At the DFT-PBEsol level, Zr2PbBaO6 (Pmm2, no. 25) (under 2.5 GPa) shows an average electron effective mass of 0.65 m_0. According to DFT-PBE, Sn4Fe9Ba (I4/mcm, no. 140) has a magnetic moment of 1.44 Bohr magnetons per atom. At the r²SCAN+D3(BJ) level, V2TiTaO8 (Cm, no. 8) (-3% (001) biaxial strain, out-of-plane dimension fixed) shows a calculated energy gap of 0.00 eV. At the CHGNet 0.3.0 (machine-learned potential) level, δ′-LiAl3 (Pm-3m) (+4.5% shear strain between [001] and [110]) shows a strain-induced change in total energy of 2.448 meV/atom and a tangential stress of 1.068 GPa. At the DFT (LDA) level, PbTlI3 (Cmcm, no. 63) shows a calculated energy gap of 1.83 eV. When it is measured, the band gap is 2.17 eV (single crystal, UV-vis-IR absorption spectroscopy). According to DFT-PBE, Ca2TiSnO6 (P4/mmm) has a directional harmonic mean hole mass ⟨1/mh*⟩⁻¹ of 1.192 m_0. According to DFT-PBE, MnCrS2 (P4/mmm, no. 123) has a calculated energy gap of 0.00 eV. At the rev-vdW-DF2 level, Ga3N2Sb (P3m1) (+1.5% biaxial strain in the (0001) plane) shows a strain-induced change in total energy of 5.571 meV/atom and a mean in-plane normal stress in the tension-positive convention of 3.589 GPa. According to DFT-PBE, Ba2HfZrO6 (P4/mmm) (+3% uniaxial strain along [100]) has a calculated energy gap of 3.11 eV. At the GFN1-xTB (tight binding) level, GeSi2N4 (Cc) (+1% uniaxial strain along [010]) shows a V/N of 10.9 A^3/atom. According to MACE-MPA-0 (machine-learned potential), CuNi2O3 (I4/mmm) has a V/N of 9.5 A^3/atom. At the PBE+D3(BJ) level, willemite-II Si3N4 (I-43d, no. 220) (remark: doubtful: it includes the strain energy of another functional's geometry) shows a total-energy difference E − E_P63/m of 74.08 meV/atom. At the DFT-PBEsol level, wurtzite MnO (treated as non-magnetic) shows a V/N of 8.7 A^3/atom. As measured, MnO (P63mc) has a volume of 13.26 Å³/atom (diffraction). At the DFT-PBE level, a free-standing 2D crystal of CaH4ZnO4 (both in-plane lattice constants changed by -1%) shows a thickness between the outermost atoms of 4.158 Å, a minimum first-shell distance around H of 0.967 Å and a d_max from H to its first coordination shell of 0.969 Å. According to rVV10, MoSeTe (P-6m2) (-4.5% biaxial strain in the (0001) plane) (remark: without LO-TO splitting) has a highest phonon wavenumber at q = 0 (without LO–TO splitting) of 331 1/cm. According to PBE+D4, ordered Cd0.25Zn0.75Te (P3m1, no. 156) (under uniaxial strain of +1% in the [0001] direction) has a strain-induced change in total energy of 0.723 meV/atom and a uniaxial stress (+ tensile, − compressive) of 0.779 GPa.